Computed values

When pyrochlore Pb$_2$Ir$_2$O$_7$ is calculated with r2SCAN shifted to the HSE06 gap + spin-orbit coupling, the n(0) is 5.47, the electronic part of the relative permittivity (ε$_{el}$) is 30.0, the RI at 589 nm is 1.58, the direct absorption edge (α = 1 μm⁻¹) is 0.69 eV, the calculated energy difference ΔE (absorption onset minus band gap) is 0.15 eV and the direct absorption edge (α = 10 μm⁻¹) is 0.74 eV.
When cubic MgCu$_4$Ge (F$\bar{4}$3m) is calculated with r2SCAN meta-GGA, the principal component of the electric field gradient at the magnesium site is 0.00 ×10²¹ V/m², the principal component of the electric field gradient at the copper site is -6.82 ×10²¹ V/m², the EFG asymmetry (Cu) is 0.00, the absolute value of eQV_zz/h at the copper nucleus is 36.3 MHz, the highest zero-field quadrupole resonance frequency of the Cu nuclei is 18.1 MHz and the principal component of the electric field gradient at the germanium site is 0.00 ×10²¹ V/m².
When Ba2AuZn2 (C2/m) is calculated with r2SCAN meta-GGA (remark: metallic, and in good metals electrons carry most of the heat), the ratio of bulk modulus to shear modulus is 3.34, the longitudinal wave speed c$_L$ is 2.50 km s⁻¹, the shear sound velocity is 1.15 km s⁻¹, the Debye sound velocity v$_D$ is 1.30 km s⁻¹, the Debye temperature θ$_D$ is 123 K and the κ$_L$,min is 0.27 W/m-K.
We ran r2SCAN meta-GGA on Pb8Cd(BO3)6 (R-3) and found that its dE_g/dP is -111 meV/GPa, its calculated band gap volume deformation potential is 4.43 eV, its calculated hydrostatic deformation potential of the lowest direct gap (dE/d ln V) is 4.08 eV and its bulk modulus (K) is 40.0 GPa.
We ran r2SCAN meta-GGA on trigonal Sc$_3$Ag$_2$Zn (P$\bar{3}$m1) and found that its V/N is 19.5 Å3/atom.
We ran r2SCAN meta-GGA on tetragonal Sr$_2$TiRuO$_6$ (P4/mmm) and found that its ratio of absorption cross-section to particle volume for a small sphere suspended in water at wavelengths of 400 to 700 nm is 5.6 μm²/μm³ and its ratio of absorption cross-section to particle volume for a small sphere suspended in water at wavelengths of 700 to 1350 nm is 10 μm²/μm³.
When Sc5Mg2Rh2In (P4/mbm) is calculated with r2SCAN meta-GGA, the ratio of absorption cross-section to particle volume for a small sphere suspended in water at wavelengths of 400 to 700 nm is 20 μm²/μm³ and the ratio of absorption cross-section to particle volume for a small sphere suspended in water at wavelengths of 700 to 1350 nm is 7.0 μm²/μm³.
We ran r2SCAN meta-GGA on monoclinic Pd$_6$Au$_2$Bi (C2/m) and found that its Pd 4d PDOS at E$_F$ (states/eV/Pd atom) is 0.49, its Au 5d PDOS at E$_F$ (states/eV/Au atom) is 0.099, its Bi 6s PDOS at E$_F$ (states/eV/Bi atom) is 0.070 and its Bi 6p PDOS at E$_F$ (states/eV/Bi atom) is 0.40.
When GdS (Fm-3m) is calculated with r2SCAN meta-GGA, the d ln μ/d ln V of the magnetic moment μ is 0.05 and the bulk modulus (K) is 94.2 GPa. Measurements on it find a bulk modulus of 120 GPa.
When monoclinic Y$_3$Si$_3$O$_{10}$F (P2$_1$/c) is calculated with r2SCAN meta-GGA, the formation enthalpy is -3.56 eV per atom.
We ran r2SCAN+U on cubic Sr$_2$CuFeO$_6$ (Fm$\bar{3}$m) and found that its formation enthalpy is -1.86 eV per atom.
We ran r2SCAN+rVV10 on monoclinic SrBi$_2$O$_4$ (C2/m) and found that its elastic stiffness constant C$_{11}$ is 52.0 GPa, its elastic stiffness constant C$_{12}$ is 17.6 GPa, its elastic stiffness constant C$_{13}$ is 15.2 GPa, its elastic stiffness constant C$_{22}$ is 135 GPa, its elastic stiffness constant C$_{23}$ is 19.0 GPa and its elastic stiffness constant C$_{33}$ is 40.8 GPa.